First-principles data

At the r2SCAN level, TiSi3C4 (Pmm2, #25) ((001) plane strained biaxially by +1%) shows a V/N of 11.1 Å³/atom.
According to PBE0, Mg3Hf2ZrIr3Al3 (Imm2) has a V/N of 16.3 Å³/atom.
At the PBEsol level, SrCa2PbTeSe3 (Pm, #6) shows a V/N of 28.7 Å³/atom.
According to r2SCAN, lithium azide (LiN3) (R-3m, #166) has a V/N of 10.8 Å³/atom.
When unstrained Pt (Fm-3m) is measured, the volume is 15.08 Å³/atom (diffraction). At the r2SCAN level, face-centered cubic platinum ((111) plane strained biaxially by +1.5%) shows a V/N of 15.5 Å³/atom.
Experiment gives MgTiO3 (R-3) a volume of 10.26 Å³/atom (diffraction). At the r²SCAN+D3(BJ) level, LiNbO3-type MgTiO3 (R3c) shows a V/N of 10.1 Å³/atom.
According to SG4, Sn5Ge4Si (Imm2) (at 4 GPa) has a V/N of 26.2 Å³/atom.
According to LDA, HfNi4Al3 (P4/mmm, #123) has a V/N of 12.4 Å³/atom.
When unstrained NbSi2 (P6222) is measured, the volume is 14.60 Å³/atom (diffraction). At the MACE-MPA-0 (machine-learned potential) level, niobium disilicide (NbSi2) (Cmcm, #63) ((001) plane strained biaxially by +2.4%) shows a V/N of 15.2 Å³/atom.
At the PBEsol+D3 level, antiperovskite Sr3SnO (Pm-3m, #221) (+1.6% strain applied along the [001] axis) shows a V/N of 26.2 Å³/atom.
According to PBEsol, Rb2LiIrI6 (P-3m1) (at 4 GPa) has a V/N of 30.3 Å³/atom.
As measured, NbS (P-6m2) has a volume of 15.55 Å³/atom (diffraction). At the HSE06 level, niobium(II) sulfide (NbS) (P-6m2, #187) shows a V/N of 15.3 Å³/atom.
According to mBEEF, ZrMo3N2 (Amm2, #38) has a V/N of 13.0 Å³/atom.
At the HSE06 level, ordered BaPdTe0.5Se0.5 (C2/m, #12) shows a V/N of 27.4 Å³/atom.
According to GFN1-xTB (tight binding), ordered AlP0.5As0.5 (P-4m2, #115) (pressurized to 4 GPa) has a V/N of 20.4 Å³/atom.
According to rMS-RPBEl, LaAl2B2 (P-3m1, #164) has a V/N of 16.6 Å³/atom.